Calculated properties

Crystal & Space group & System & Method & Remark & Volume [Å³ per atom] & observed \\
\hline
urea phase IV (CH$_{4}$N$_{2}$O) & - & at 2 GPa & rVV10 & - & 7 & - \\
Ba3Ag3Cd2GaGe6 & F222 & - & DFT (r2SCAN) & - & 24 & - \\
C$_{4}$H$_{3}$BrN$_{2}$ & P2$_{1}$/c, No. 14 & at 3 GPa & r²SCAN+D4 & - & 10 & C4H3BrN2 (P21/c) at ambient pressure: volume 12.61 Å³/atom (193 K, diffraction) \\
AlGa$_{2}$InP$_{2}$N$_{2}$ & P2, No. 3 & -2% [010] uniaxial strain & DFT (r2SCAN) & - & 16 & - \\
Mn2Pd5Si & Pbam & - & DFT-PBEsol & not the ground state & 14 & - \\
La6SiPb2 & Amm2 & - & DFT-PBEsol & - & 31 & - \\
Re$_{8}$Ge & I4/mmm, No. 139 & - & DFT-PBEsol & - & 15 & - \\
PtNiCuAl & Pmmm & - & DFT (LDA) & - & 12 & - \\